Simulation summary

Formula; Symmetry; System; Method; Atomic volume [Å^3/atom]; observed
trigonal LuAgMgS₃; P3m1; -; r2SCAN meta-GGA; 21.0; -
rhombohedral Li₂TlAs; R3m; -; r2SCAN meta-GGA; 20.1; -
trigonal Ba₃Hf₂SbO₉; P3m1; -; r2SCAN meta-GGA; 14.8; -
monoclinic Li₄WO₅; Cc; -; r2SCAN+U; 8.7; -
cubic ZrTc₂; Fd3̄m; -; DFT (PBEsol); 16.6; ZrTc2 (P63/mmc): volume 17.01 Å³/atom (diffraction)
rhombohedral Na₂TaNbO₆; R3; -; r2SCAN meta-GGA; 12.8; -
trigonal RaCd₂As₂; P3̄m1; -; r2SCAN+rVV10; 28.3; -
CaYSe2; R-3m; -; r2SCAN meta-GGA; 24.7; -
BaSr3Pt2; P-4m2; -; r2SCAN+rVV10; 33.7; -
hexagonal Ba₆Pd₂Si; P6̄2m; -; DFT (PBEsol); 34.7; -
monoclinic BaMg₂Ge₂O₇; C2/c; without spin polarization; r2SCAN meta-GGA; 14.0; -
orthorhombic SrRhSi; Pnma; -; r2SCAN meta-GGA; 19.8; -
Hf2N2S; P63/mmc; -; r2SCAN meta-GGA; 14.2; -
orthorhombic LuRuCH; Pmmm; -; r2SCAN meta-GGA; 11.8; -
tetragonal CaPd₂Ge₂; I4/mmm; -; r2SCAN meta-GGA; 18.8; -
BiBeF5; P1; -; r2SCAN+rVV10; 12.9; -